Simulation summary

formula	space group	case	observed	method	remark	result
Nb7TaAsP7	P2	neutral Ta on the Nb site (TaNb) (site 1 of 5), 32-atom cell	-	HSE12s	-	average DOS within approximately ±0.4 eV of the Fermi level 0.157 states/eV per atom
Cu2CdGeSe4	Fmm2	-	Cu2CdGeSe4 (tetragonal stannite, I-42m): band gap = 1.2 eV (single crystal, 300 K, optical absorption)	PBEsol	-	computed VBM–CBM gap 0.00 eV
BiLuO4 (010)	C2/c	10.9 Å film	-	r2SCAN	-	surface energy γ 1.44 J/m²
V4W3Mn	P4/mmm	neutral V-on-Mn antisite, 32-atom cell	-	r2SCAN	-	average nearest-neighbor outward relaxation at the defect site 0.024 Å; largest host-atom relaxation distance 0.024 Å
CuScMg2	I4/mmm	-	-	r2SCAN	-	heat of formation -0.14 eV per atom
Al2Pt3Mg3	P63/mcm	neutral Pt self-interstitial (Pt_i), 32-atom cell, from the pure elements	-	LDA	doubtful: it includes the strain energy of another functional's geometry	defect formation energy 0.09 eV
MgSc2HfO6	R3	-	-	r2SCAN	-	unit-cell edge length a 5.311 Å; unit-cell parameter c 14.21 Å
Nb4Pd8TlInGa2	Fmmm	-	-	r2SCAN	-	heat of formation -0.34 eV per atom
Cu2NaK3P2	Pm	Cs substitutional on K (CsK) (site 2 of 3), 1 in 12	-	HSE06	-	computed widest band gap in the vicinity of the Fermi level 1.626 eV; computed energy gap between occupied and unoccupied states 1.626 eV
ordered Hg0.4Zn0.6Te	Cm	-	-	SevenNet-l3i5 (machine-learned potential)	-	arithmetic mean of the Voigt and Reuss shear moduli 15.78 GPa; Young's modulus (Voigt–Reuss–Hill average) 41.77 GPa; νH 0.324; longitudinal acoustic velocity (polycrystalline average) 3.086 km s⁻¹; polycrystalline transverse sound velocity 1.576 km s⁻¹; Debye temperature from elastic constants 165.1 K
WV	-	(100) thin film, about 8 Å thick, with Ta for the outermost V	-	BEEF-vdW	-	average DOS within approximately ±0.2 eV of the Fermi level 1.066 states/eV per atom
FeCoPtNi	R3m	(11-20) surface, 5.2 Å film	-	HSE06	doubtful: it includes the strain energy of another functional's geometry	surface energy γ 1.86 J/m²